Calculated properties

| Compound | Symmetry | System | Theory | Result | expt. |
|---|---|---|---|---|---|
| HfSc3Zn2Al6 | R3m | - | r2SCAN meta-GGA | a-axis lattice constant 5.317 Å; cell length c 25.49 Å; theoretical density 4.837 g/cm3; average nearest-neighbor distance ⟨dNN⟩ 2.760 Å | - |
| MnCo3Pt2Ni2 | P-4m2 | - | r2SCAN meta-GGA | a-axis lattice constant 3.678 Å; cell length c 7.312 Å; theoretical density 12.41 g/cm3; average nearest-neighbor distance ⟨dNN⟩ 2.555 Å; shortest bond length from Co to its first coordination sphere 2.529 Å; maximum first-shell bond length around cobalt 2.658 Å | - |
| CaYSe2 | R-3m | +3% biaxial strain in the (0001) plane | r2SCAN meta-GGA | a-axis lattice constant 4.224 Å; cell length c 19.89 Å; theoretical density 4.649 g/cm3; average nearest-neighbor distance ⟨dNN⟩ 2.940 Å; shortest bond length from Se to its first coordination sphere 2.930 Å; maximum first-shell bond length around selenium 2.968 Å | - |
| Fe7Pt | Cmmm | biaxially strained by -1% in the (010) plane | DFT (PBEsol) | a-axis lattice constant 2.824 Å; unit-cell parameter b 4.171 Å; cell length c 15.74 Å; theoretical density 10.50 g/cm3; average nearest-neighbor distance ⟨dNN⟩ 2.386 Å; shortest bond length from Fe to its first coordination sphere 2.362 Å | - |
| Ni6Pd2Sn3Sb | Pmm2 | under uniaxial strain of +1% in the [001] direction | r2SCAN meta-GGA | a-axis lattice constant 4.323 Å; unit-cell parameter b 5.051 Å; cell length c 8.858 Å; theoretical density 8.954 g/cm3; average nearest-neighbor distance ⟨dNN⟩ 2.547 Å; shortest bond length from Sb to its first coordination sphere 2.611 Å | - |
| NiPdTi2 | Pm | - | DFT (PBEsol) | a-axis lattice constant 2.725 Å; unit-cell parameter b 4.367 Å; cell length c 4.763 Å; theoretical density 7.668 g/cm3; average nearest-neighbor distance ⟨dNN⟩ 2.596 Å; β (conventional cell) 94.58 deg | - |
| Ti2ZrRuN4 | P-6m2 | - | r2SCAN meta-GGA | a-axis lattice constant 2.984 Å; cell length c 10.89 Å; theoretical density 6.806 g/cm3; average nearest-neighbor distance ⟨dNN⟩ 2.143 Å | - |
| C4H6N2S2Sn | Pmmn | - | HSE06+D3 | a-axis lattice constant 7.836 Å; unit-cell parameter b 9.628 Å; cell length c 5.639 Å; theoretical density 2.068 g/cm3; average nearest-neighbor distance ⟨dNN⟩ 1.246 Å | a = 7.769, b = 9.654, c = 5.569 Å (174 K, diffraction, on the paper's own axes) |
| MnCoNi2 | Pmmm | biaxially strained by -0.75% in the (001) plane | DFT (PBEsol) | a-axis lattice constant 2.444 Å; unit-cell parameter b 3.477 Å; cell length c 4.964 Å; theoretical density 9.105 g/cm3; average nearest-neighbor distance ⟨dNN⟩ 2.436 Å; shortest bond length from Ni to its first coordination sphere 2.428 Å | - |
| Ti3MoPd2 | P-3m1 | - | r2SCAN meta-GGA | a-axis lattice constant 4.456 Å; cell length c 10.85 Å; theoretical density 8.056 g/cm3; average nearest-neighbor distance ⟨dNN⟩ 2.669 Å; shortest bond length from Pd to its first coordination sphere 2.665 Å; maximum first-shell bond length around palladium 2.759 Å | - |
| In2Ga2SnO8 | C2/m | - | r2SCAN meta-GGA | a-axis lattice constant 11.69 Å; unit-cell parameter b 3.172 Å; cell length c 10.22 Å; theoretical density 6.442 g/cm3; average nearest-neighbor distance ⟨dNN⟩ 1.999 Å; β (conventional cell) 123.1 deg | - |
| Sc2Pd4ZnIn | R-3m | biaxially strained by -0.75% in the (11-20) plane | r2SCAN meta-GGA | a-axis lattice constant 4.531 Å; cell length c 22.19 Å; theoretical density 8.722 g/cm3; average nearest-neighbor distance ⟨dNN⟩ 2.699 Å; shortest bond length from Zn to its first coordination sphere 2.679 Å; maximum first-shell bond length around zinc 2.781 Å | - |
| chromium diarsenide | Pnnm | parallel magnetic moments | DFT (PBEsol) | a-axis lattice constant 5.368 Å; unit-cell parameter b 6.216 Å; cell length c 3.008 Å; theoretical density 6.678 g/cm3; average nearest-neighbor distance ⟨dNN⟩ 2.444 Å | - |
| Mg3MoN4 | C2/m | - | HSE06 hybrid DFT | a-axis lattice constant 9.126 Å; unit-cell parameter b 7.102 Å; cell length c 5.999 Å; theoretical density 3.842 g/cm3; average nearest-neighbor distance ⟨dNN⟩ 1.938 Å; β (conventional cell) 90.65 deg | - |
| YRu2GaC | Cmcm | - | DFT (PBEsol) | a-axis lattice constant 3.875 Å; unit-cell parameter b 10.94 Å; cell length c 7.230 Å; theoretical density 8.074 g/cm3; average nearest-neighbor distance ⟨dNN⟩ 2.144 Å | - |
| Mg2ZnBN3 | P63/mmc | biaxially strained by -1.5% in the (0001) plane | HSE06 hybrid DFT | a-axis lattice constant 3.402 Å; cell length c 16.56 Å; theoretical density 3.338 g/cm3; average nearest-neighbor distance ⟨dNN⟩ 1.729 Å; shortest bond length from Mg to its first coordination sphere 2.087 Å; maximum first-shell bond length around magnesium 2.103 Å | - |
| Hf5ZrAlAs2 | Amm2 | - | r2SCAN meta-GGA | a-axis lattice constant 3.848 Å; unit-cell parameter b 12.62 Å; cell length c 7.272 Å; theoretical density 10.91 g/cm3; average nearest-neighbor distance ⟨dNN⟩ 2.771 Å | - |
| MnPdSeS3 | Cm | under uniaxial strain of +1.6% in the [010] direction | r2SCAN+rVV10 | a-axis lattice constant 12.30 Å; unit-cell parameter b 3.547 Å; cell length c 6.008 Å; theoretical density 4.896 g/cm3; average nearest-neighbor distance ⟨dNN⟩ 2.373 Å; shortest bond length from Pd to its first coordination sphere 2.394 Å | - |
| ScAgZn2 | Fm-3m | - | DFT (PBEsol) | a-axis lattice constant 6.352 Å; theoretical density 7.349 g/cm3; average nearest-neighbor distance ⟨dNN⟩ 2.751 Å | - |
| V5Se2 | I4/mmm | - | r2SCAN+D3(BJ) | a-axis lattice constant 3.108 Å; cell length c 21.96 Å; theoretical density 6.458 g/cm3; average nearest-neighbor distance ⟨dNN⟩ 2.546 Å | - |
| WIr2Co | Amm2 | - | r2SCAN meta-GGA | a-axis lattice constant 4.313 Å; unit-cell parameter b 5.432 Å; cell length c 9.361 Å; theoretical density 19.00 g/cm3; average nearest-neighbor distance ⟨dNN⟩ 2.636 Å; shortest interatomic distance involving W 2.631 Å | - |
| ε-bismuth oxide | Pccn | - | r2SCAN meta-GGA | a-axis lattice constant 5.086 Å; unit-cell parameter b 12.69 Å; cell length c 5.604 Å; theoretical density 8.555 g/cm3; average nearest-neighbor distance ⟨dNN⟩ 2.118 Å; shortest bond length from O to its first coordination sphere 2.100 Å | a = 4.955, b = 12.73, c = 5.585 Å (293 K, diffraction, on the paper's own axes); Bi2O3 (bismite, P21/c): density 9 g/cm³ |
| Rb2LiNiF6 | Fm-3m | alternating spin-up and spin-down (001) planes | DFT (PBEsol) | a-axis lattice constant 8.101 Å; theoretical density 4.381 g/cm3; average nearest-neighbor distance ⟨dNN⟩ 2.097 Å | - |
| SrSnSb2O8 | C2/m | - | r2SCAN meta-GGA | a-axis lattice constant 8.075 Å; unit-cell parameter b 5.953 Å; cell length c 7.595 Å; theoretical density 5.269 g/cm3; average nearest-neighbor distance ⟨dNN⟩ 1.947 Å; β (conventional cell) 93.89 deg | - |